Simulation summary

With r2SCAN, we obtain for CsCl-type TiOs a V/N of 14.6 Å³ per atom. Experiment gives it a volume of 14.47 Å³/atom (diffraction).

With r2SCAN, we obtain for rhombohedral CuGePSe (space group R3m, no. 160) a V/N of 20.3 Å³ per atom.

Calculations on rhombohedral In₆WO₁₂ (space group R-3, no. 148) with r²SCANh yield a V/N of 12.2 Å³ per atom. Experimentally, it has a volume of 12.19 Å³/atom (diffraction).

Calculations on cubic MgHf₃Pt₂ (space group Fd-3m, no. 227) with r2SCAN yield a V/N of 19.1 Å³ per atom.

With HSE06, we obtain for GaAl7N8 (space group Cm) a V/N of 10.5 Å³ per atom.

With r2SCAN, we obtain for tetragonal BeGa₂GeN₄ (space group I-42m, no. 121) a V/N of 10.3 Å³ per atom.

With HSEsol, we obtain for monoclinic Mg₁₆Sn₁₅GeAs₁₆P₁₆ (space group C2, no. 5) a V/N of 25.5 Å³ per atom.

With r2SCAN, we obtain for LuNiGa2 (space group Cmcm) a V/N of 16.2 Å³ per atom.

Calculations on tetragonal BaMg₆Ga₂ (space group P4/mmm, no. 123) with r2SCAN yield a V/N of 24.4 Å³ per atom.

Calculations on Cu2Se3 (space group Fdd2) with HSE06 yield a V/N of 22.0 Å³ per atom.

Calculations on tetragonal Ta₅W₅Mo₂ (space group P4/mmm, no. 123) with r2SCAN yield a V/N of 16.6 Å³ per atom.

With r2SCAN, we obtain for ScIrSi2 (space group Pnma) a V/N of 15.2 Å³ per atom.